Simulation summary

beta-LiAsSe2 by HSE06 => computed least direct gap 1.51 eV, density 4.39 g/cm³; vs experiment: optical gap 1.06 eV (at an unstated temperature)
cubic Pd3Ca (Pm-3m, #221) by r²SCAN => resistivity at 300 K of a square wire 8 nm wide in r2SCAN 30.1 μΩ cm